{"compound": "NiPd4", "space_group": "I4/mmm", "method": "DFT-PBEsol", "calculated E_gap [eV]": 0.00}
{"compound": "ZnCu2GeS2Te2", "space_group": "C2", "system": "+2.4% biaxial strain in the (001) plane, other dimensions held", "method": "DFT-HSE06", "mean nearest-neighbour distance [Å]": 2.414, "min. Cu–1NN distance [Å]": 2.373, "maximum first-shell bond length around copper [Å]": 2.377}
{"compound": "PtFeBaO6", "space_group": "P-31c", "system": "no spin", "method": "DFT-r2SCAN", "unit-cell parameter a [Å]": 5.118, "cell parameter along the c axis [Å]": 11.23, "density [g/cm³]": 6.310, "mean nearest-neighbour distance [Å]": 1.949}
{"compound": "MgMnCu4Zn2", "space_group": "P4/mmm", "system": "-1.5% biaxial strain in the (100) plane", "method": "DFT-PBEsol", "magnetic moment per atom [μB/atom]": 0.00}
{"compound": "MnPt3Fe4", "space_group": "Pmmm", "method": "DFT-PBEsol", "unit-cell parameter a [Å]": 3.666, "b [Å]": 3.776, "cell parameter along the c axis [Å]": 7.597, "density [g/cm³]": 13.63, "mean nearest-neighbour distance [Å]": 2.616}
{"compound": "TaW7", "space_group": "P4/mmm", "method": "PET-OMat-S (machine-learned potential)", "E_f [eV/atom]": -0.05}
{"compound": "MoV8Nb", "space_group": "C2/m", "method": "HISS", "calculated E_gap [eV]": 0.00}
{"compound": "BiInRb2I6", "space_group": "R3", "method": "DFT-PBEsol", "calculated E_gap [eV]": 0.73}
{"compound": "Sn2PdNiO8", "space_group": "Imm2", "method": "DFT-r2SCAN", "volume per atom [Å³/atom]": 10.9}
{"compound": "ordered In0.5Sc0.5N", "space_group": "Pmc21", "method": "DFT-r2SCAN", "calculated E_gap [eV]": 2.10}
{"compound": "Y4P3Bi", "space_group": "Cmmm", "method": "PET-OMat-S (machine-learned potential)", "volume per atom [Å³/atom]": 24.9}
{"compound": "Al2GaS3", "space_group": "C2/m", "method": "DFT-r2SCAN", "calculated E_g (direct) [eV]": 2.397}
{"compound": "KMg4PAs2", "space_group": "P4/mmm", "system": "at 4 GPa", "method": "DFT-r2SCAN", "volume per atom [Å³/atom]": 22.2}
{"compound": "CuSc2GeO5", "space_group": "P3m1", "method": "r2SCAN+rVV10", "unit-cell parameter a [Å]": 3.207, "cell parameter along the c axis [Å]": 11.98, "density [g/cm³]": 4.762, "mean nearest-neighbour distance [Å]": 2.101}
{"compound": "ZrTi2NiSi4", "space_group": "Pm", "system": "-3.6% biaxial strain in the (001) plane", "method": "TPSS", "calculated E_gap [eV]": 0.00}
{"compound": "ordered Ga0.5Al0.5Bi", "space_group": "Pmm2", "system": "-1.5% biaxial strain in the (001) plane", "method": "DFT-r2SCAN", "unit-cell parameter a [Å]": 4.441, "b [Å]": 4.441, "cell parameter along the c axis [Å]": 19.26, "density [g/cm³]": 6.749, "mean nearest-neighbour distance [Å]": 2.739, "min. Ga–1NN distance [Å]": 2.736}
{"compound": "8H-ZnS", "system": "started as P63mc", "method": "DFT-HSE06", "E_f [eV/atom]": -0.94, "experiment": "ZnS (phase not stated): formation enthalpy = -205.98 kJ/mol, or -1.0674 eV/atom (298.15 K)"}
{"compound": "MgCu2SiS4", "space_group": "Pmn21", "system": "-1% biaxial strain in the (001) plane", "method": "r2SCAN0", "calculated E_gap [eV]": 4.13, "experiment": "unstrained MgCu2SiS4 (Pmn21): optical gap = 3.2 eV (at an unstated temperature, by diffuse reflectance)"}
{"compound": "RhRu", "space_group": "P-3m1", "system": "+1% uniaxial strain along [11-20]", "method": "MACE-MPA-0 (machine-learned potential)", "E_strain [meV atom⁻¹]": 2.029, "tension-positive uniaxial stress [GPa]": 4.580}
{"compound": "MgHfCu4", "space_group": "F-43m", "method": "DFT-r2SCAN", "volume per atom [Å³/atom]": 14.1}
{"compound": "1T-HfSe2", "space_group": "P-3m1", "method": "r2SCAN+D3(BJ)", "modulus of rigidity (Hill average) [GPa]": 24.99, "VRH-averaged elastic modulus E [GPa]": 60.68, "energy relative to the Pnma phase [meV atom⁻¹]": -262.6, "ν (Hill average)": 0.214}
{"compound": "Ti10Mn8FeCu", "space_group": "I4/mmm", "method": "MACE-MPA-0 (machine-learned potential)", "modulus of rigidity (Hill average) [GPa]": 65.13, "VRH-averaged elastic modulus E [GPa]": 172.2, "c11 [GPa]": 248.5, "c12 [GPa]": 141.4, "c13 [GPa]": 102.0, "c33 [GPa]": 264.5}
{"compound": "Co2NiAl", "space_group": "Fm-3m", "system": "+0.8% uniaxial strain along [111]", "method": "BEEF-vdW", "volume per atom [Å³/atom]": 11.5}
{"compound": "PuO2", "space_group": "I41/amd", "method": "DFT-HSE06", "remark": "doubtful", "calculated E_gap [eV]": 2.36, "experiment": "PuO2 (Fm-3m): band gap = 2.8 eV (film, 295 K, optical absorption)"}
{"compound": "MoTaTi2S8", "space_group": "Pmm2", "method": "r2SCAN+rVV10", "average DOS within approximately ±0.4 eV of the Fermi level [states/eV per atom]": 0.370}
{"compound": "CH8N4O4Se", "space_group": "P-1", "method": "r2SCAN+D4", "remark": "doubtful: it includes the strain energy of another functional's geometry", "E_f [eV/atom]": -0.51}
{"compound": "AlCu3Ag4", "space_group": "I4/mmm", "system": "+1.2% uniaxial strain along [001]", "method": "DFT-r2SCAN", "calculated E_gap [eV]": 0.00}
{"compound": "V2Hf2CN3", "space_group": "Cmmm", "method": "DFT-PBEsol", "volume per atom [Å³/atom]": 10.3}
{"compound": "TaZrI6", "space_group": "P-31m", "method": "rev-vdW-DF2", "remark": "doubtful: a missing or small moment may come from starting with too little spin, or none", "E_f [eV/atom]": -0.96}
{"compound": "AlPt2Ti", "space_group": "Fm-3m", "method": "HSE12s", "volume per atom [Å³/atom]": 15.1}
{"compound": "SnHg4Se2Te3", "space_group": "R-3m", "method": "DFT-r2SCAN", "remark": "doubtful", "average DOS within approximately ±0.2 eV of the Fermi level [states/eV per atom]": 0.334}
{"compound": "CrCdTlCl6", "space_group": "P312", "method": "SevenNet-0 (machine-learned potential)", "softest optical mode frequency at q = 0 (negative if unstable) [cm-1]": 34.70}